Calculated properties

compound & symmetry & case & method & computed bandgap [eV] & observed \\
\hline
Nb3VO8 & Pm & - & HSE06 hybrid DFT & 0.00 & - \\
MoIr3Al2 & P4/mmm & - & r2SCAN meta-GGA & 0.00 & - \\
Y2Pt2In & P4/mbm & (1 0 0) facet, 3.8 Å film & HSE06 hybrid DFT & 0.00 & - \\
CdSbSe2I & C2/m & (1 0 0) facet, 13.5 Å film & GGA-PBEsol & 0.41 & - \\
Sr2UNiO6 & Fm-3m & - & PBEsol+SOC & 0.55 & - \\
Cs2SrMgBi2 & P-4m2 & - & HSEsol & 1.02 & - \\
MnAu2Zn & Fm-3m & (110) surface, 6.6 Å film & r²SCAN+rVV10 & 0.00 & - \\
Ca2Nb2O7 & C2/m & - & vdW-DF3-opt1 & 4.14 & Ca2Nb2O7 (phase not stated): band gap 4.3 eV (powder) \\
Cs2K2CdP2 & R-3m & (11-20) surface, 8.6 Å film & HSE06 hybrid DFT & 0.87 & - \\
wolframite-type GaTaO4 & - & (0 0 1) facet, 12.4 Å film & HSE06 hybrid DFT & 4.65 & bulk GaTaO4 (P2/c): band gap 4.61 eV (powder, diffuse reflectance) \\
La3Pd2Au3 & Cmcm & (1 1 0) facet, 7.7 Å film & GGA-PBEsol & 0.00 & - \\
SrAgBi & F-43m & (110) surface, 10.0 Å film & HISS+SOC & 0.62 & - \\
Ge5Si4C & R3m & (11-20) facet, 3.8 Å film & DFT-LDA & 0.22 & - \\
NiZn2Al6 & P-62m & (10-10) facet, 17.9 Å film & HSE06 hybrid DFT & 0.00 & - \\
Na2PdH4 & I4/mmm & (1 0 0) facet, 13.1 Å film & HSE06 hybrid DFT & 3.44 & - \\
Cd2Ge & Fm-3m & - & r2SCAN meta-GGA & 0.00 & - \\
La2Rh & - & film, in (11-20) orientation,, about 8 Å thick, with Ce for the outermost La & optPBE-vdW & 0.00 & - \\
Ti2CoGa & P4/mmm & (1 1 0) facet, 7.8 Å film & HSE06 hybrid DFT & 0.00 & - \\
D019 WIr3 & P6_3/mmc & - & HISS & 0.00 & - \\
Cs2AsF5 & I4mm & (1 0 0) facet, 9.9 Å film & HSE06 hybrid DFT & 5.79 & - \\
ordered Hg0.8Zn0.2Se0.8Te0.2 & Imm2 & (0 1 0) facet, 8.7 Å film & PBEsol+D3(BJ) & 0.73 & - \\
Mg2AgInS4 & Fmm2 & - & r2SCAN meta-GGA & 2.22 & - \\
V2Au & C2/m & (0 0 1) facet, 17.7 Å film & GAM & 0.00 & - \\
Hf3S2Se3Te & Cm & sheet, 2 layers & HSE06+D3 & 0.73 & - \\